Computed values

Within SG4, Ag2ZnF4 (space group I4/mmm) is found to have an atomic volume of 13.9 Å³/atom.
Mg₂ScWO₆ (magnesium scandium tungsten oxide) (space group R3) was studied in DFT-r2SCAN, where its a-axis lattice constant equals 5.201 Å, its unit cell dimension c equals 13.94 Å, its D_calc equals 5.697 g/cc and its mean distance to the closest neighbouring atom equals 1.997 Å.
ordered In₀.₅Ga₀.₅Bi (space group I-42d) ((001)-plane biaxial strain: +3.6%) was studied in DFT-r2SCAN, where its density of states within about 0.2 eV of the Fermi energy equals 0.067 states/eV per atom, its elastic strain energy equals 13.98 meV/atom and its average in-plane stress (tensile positive) equals 1.711 GPa.
Mo₃TiSe₆Te₂ (space group Imm2) ((010)-plane biaxial strain: +1.5%) was studied in rev-vdW-DF2, where its atomic volume equals 22.3 Å³/atom.
Within rSCAN, beta-O is found to have a magnetic moment of 1.00 μB per atom.
Within OFR2, RuPtNi₄Si₆ (ruthenium platinum nickel silicide) (space group Pmm2) is found to have an atomic volume of 12.2 Å³/atom.
Within GFN1-xTB (tight binding), Al₅GaP₅N (space group P3m1) is found to have a wavenumber of the lowest-lying optical phonon at the Brillouin zone centre (negative if imaginary) of 49.66 1/cm.
Within r2SCAN+rVV10+SOC, CCl₃F₃Ge (space group C2/m) (remark: doubtful) is found to have an electron effective mass m* of 2.20 m_0.
Within SevenNet-l3i5 (machine-learned potential), the Sc-Co-In compound Sc₅Co₄In (space group P4/mmm) is found to have an elastic tensor component C44 of 21.89 GPa, a Voigt-Reuss-Hill Poisson ratio ν_VRH of 0.369, a longitudinal wave velocity of the polycrystalline aggregate of 4.705 km/s, a transverse elastic wave velocity in the polycrystal of 2.143 km/s and a θD^el of 280.6 K.
Hf₂Rh₆C (hafnium rhodium carbide) (space group Fm-3m) was studied in DFT-r2SCAN, where its bulk modulus K equals 251 GPa.
Fe2CoNi9 (space group P4/mmm) was studied in DFT-PBEsol, where its a-axis lattice constant equals 3.476 Å, its unit cell dimension c equals 10.45 Å, its D_calc equals 9.198 g/cc and its mean distance to the closest neighbouring atom equals 2.455 Å.
Within PET-OMat-S (machine-learned potential), MoPt₂Te₆ (molybdenum platinum telluride) (space group C2/m) (remark: doubtful: it includes the strain energy of another functional's geometry) is found to have a formation energy from the elements of -0.23 eV per atom.
Within GW (G₀W₀@r2SCAN), rock-salt TlCl ((110)-plane biaxial strain: +2%) is found to have a calculated bandgap of 3.74 eV. In the lab, unstrained TlCl (Pm-3m) shows a band gap of 3.22 eV (indirect).
HfSHCl (space group R3m) was studied in r2SCAN+D3(BJ), where its atomic volume equals 16.6 Å³/atom.
Within LC-ωPBE, Cs₂Ag₂ZrSe₄ (cesium silver zirconium selenide) (space group C2) (remark: doubtful: it includes the strain energy of another functional's geometry) is found to have an energy relative to the C222 ordering with 100% unlike pairs of 138.7 meV/atom.
Ca₃CoNb₂O₉ (calcium cobalt niobium oxide) (space group P-3m1) was studied in DFT-PBEsol (remark: without LO-TO splitting), where its ω_max(Γ) equals 849 1/cm.
Within MVS, VRu8 (space group I4/mmm) is found to have a density of states within about 0.2 eV of the Fermi energy of 1.173 states/eV per atom.
hcp Fe (uniaxial strain ε = +1% along [1-100]) was studied in DFT-PBEsol, where its atomic volume equals 9.9 Å³/atom. As measured, unstrained Fe (Im-3m) has a volume of 11.73 Å³/atom (diffraction).
MoTi₂S₂Se₄ (space group P3m1) was studied in DFT-HSE06 (remark: doubtful: it includes the strain energy of another functional's geometry), where its formation energy from the elements equals -1.03 eV per atom.
In5AlP6 (space group Pm) was studied in BEEF-vdW, where its hole effective mass mh* harmonically averaged over directions equals 0.171 m_0.
Within vdW-DF3-opt1, In₂B₂N₃P (space group Imm2) (lattice fixed to that of In₂B₂N₃As) is found to have a calculated bandgap of 0.00 eV.
BaLaCuS2Se (space group Cmcm) was studied in SCAN0, where its calculated bandgap equals 3.05 eV.
Within DFT-r2SCAN, Ca₄V₃O₁₀ (calcium vanadium oxide) (space group I4/mmm) is found to have an atomic volume of 11.3 Å³/atom.
Within BEEF-vdW, CaLaY2Te4 (space group P2/m) (-0.8% uniaxial strain along [001]) is found to have an atomic volume of 31.6 Å³/atom.